Simulation summary

Ru4CoNiAl6 (Cmmm) by LDA => magnetization M 0.02 μB/atom
zinc-blende CdSe, biaxially strained by +1.5% in the (111) plane by PBEsol => E(ε) − E(0) 2.963 meV atom⁻¹, average in-plane normal stress (+ tensile, − compressive) 1.258 GPa
V₂Mo₄TlO₁₇ (P-3m1, #164) by PBE+U => max. atomic spin moment ms 0.530 Bohr magnetons
Ti2TaNbSi2Ge2 (Pmm2), +2% biaxial strain in the (010) plane by PET-OMAD-S (machine-learned potential) => atomic volume 15.7 Å³ per atom
YAlO₃ (R3m, #160) by PBE => bulk elastic modulus 169 GPa; vs lab value: YAlO3 (Pnma): bulk modulus 192 GPa
GaAlP₂ (P-4m2, #115) by rVV10 => modulus of rigidity (Hill average) 49.02 GPa, VRH Young's modulus 121.7 GPa, elastic constant C11 153.1 GPa, elastic constant C12 26.87 GPa, elastic constant C13 55.86 GPa
ZrSiO₄ (P2₁, #4) by PW91 (remark: doubtful: it includes the strain energy of another functional's geometry) => formation energy per atom -2.95 eV per atom; vs lab value: ZrSiO4 (zircon, I41/amd): formation enthalpy -2033.4 kJ/mol (298 K)
Al₂BiSe₄ (P4/nnc, #126) by r²SCAN => density 4.914 g/cm3, avg. NN distance rNN 2.484 Å, lattice parameter a 7.914 Å, lattice constant c 12.49 Å, average of the 4 shortest interatomic distances from the Al site 2.404 Å
Pb₄SSeTe₂ (P3m1, #156) by revPBE => hole effective mass mh* harmonically averaged over directions 0.650 m_0
ZrTi₂GeO₈ (P2, #3) by PBE => shortest bond length from Zr to its first coordination sphere 2.050 Å, largest Zr–ligand distance in the first coordination shell 2.135 Å
tetragonal ZrOS, uniaxial strain ε = -3% along [110] by PBE0 => calculated smallest direct gap 2.144 eV
SiGeN2O (Cc), -2% uniaxial strain along [100] by PBE => calculated band gap 3.81 eV
demicheleite-(Br) (BiSBr), uniaxial strain ε = +3.6% along [010] by r2SCAN+rVV10 => calculated band gap 2.08 eV; vs lab value: unstrained BiSBr (SbSI type, Pnma): band gap 1.88 eV
CoPt3GeSi3 (Pm) by PET-OMat-S (machine-learned potential) => modulus of rigidity (Hill average) 67.90 GPa, VRH Young's modulus 179.9 GPa, Poisson's ratio νH in the Hill approximation 0.325, aggregate compressional wave velocity VP 4.820 km/s, vt (polycrystal) 2.454 km/s, elastic-constant Debye temperature TD 333.9 K
PbSe (Cmcm, #63) by LDA (remark: doubtful) => me* 0.10 m_0; vs lab value: PbSe (NaCl type, Fm-3m): electron mass 0.3 m_e (300 K, density-of-states)
Al₃InP₄ (P-43m, #215), biaxially strained by -0.5% in the (001) plane by PBE => calculated band gap 1.77 eV
orthorhombic Ag₃Sn, biaxially strained by +2.4% in the (010) plane by PBEsol => density of states within about 0.2 eV of the Fermi energy 0.289 states/eV per atom
LuPtBi (P4₂/mmc, #131) by SevenNet-0 (machine-learned potential) => atomic volume 25.2 Å³ per atom
MoCo₂ (Fd-3m, #227) by SevenNet-0 (machine-learned potential) => bulk elastic modulus 266 GPa
TlAlH₄ (I-4m2, #119) by MACE-MPA-0 (machine-learned potential) (remark: without LO-TO splitting) => highest Γ-point phonon frequency 1693 1/cm
WMoSe4, sheet, +1.5% uniaxial strain along a shortest lattice vector by PBE => conduction band minimum below the vacuum level 3.82 eV
monoclinic ZrO₂ by PBEsol => atomic volume 11.6 Å³ per atom; vs lab value: volume 11.72 Å³/atom (diffraction)
CsCl-type MgLi by optB88-vdW => density of states within about 0.2 eV of the Fermi energy 0.414 states/eV per atom, Fermi-surface average of vF 9.271 10⁵ m/s, modulus of rigidity (Hill average) 19.74 GPa, vt (polycrystal) 3.920 km/s, elastic-constant Debye temperature TD 474.6 K
PdNi (P-6m2, #187), biaxially strained by -0.75% in the (10-10) plane by LDA => magnetization M 0.52 μB/atom
Mn₂Pb₂SnO₈ (C2, #5) by PBE+U => max. atomic spin moment ms 2.080 Bohr magnetons
Zn2SnGeO6 (R3), -0.8% biaxial strain in the (0001) plane by vdW-DF-cx => me* 0.21 m_0
Hg₄S₂TeSe (P-4m2, #115), +3.6% biaxial strain parallel to (110), zero out-of-plane strain by CHGNet 0.3.0 (machine-learned potential) => E(ε) − E(0) 18.71 meV atom⁻¹, average in-plane normal stress (+ tensile, − compressive) 2.630 GPa
BiSbSe₄ (Cmmm, #65) by MACE-MPA-0 (machine-learned potential) => formation energy per atom -0.02 eV per atom
NiCoN₂Cl₂ (Amm2, #38) by rev-vdW-DF2 (remark: not the ground state) => atomic volume 13.9 Å³ per atom
MnSnCl₆ (R3, #146), biaxially strained by +1% in the (0001) plane by rev-vdW-DF2 => strain component in the direction normal to (0001) -0.413 %
Mg₂Zn₃O₅ (I-4m2, #119), uniaxial strain ε = +1.5% along [001] by PET-MAD-S 1.6 (machine-learned potential) => atomic volume 11.8 Å³ per atom
InAuO (Cmme) by PBE => density 8.408 g/cm3, avg. NN distance rNN 2.157 Å, lattice parameter a 6.403 Å, b lattice parameter 8.471 Å, lattice constant c 4.775 Å, average of the 2 shortest interatomic distances from the Au site 2.034 Å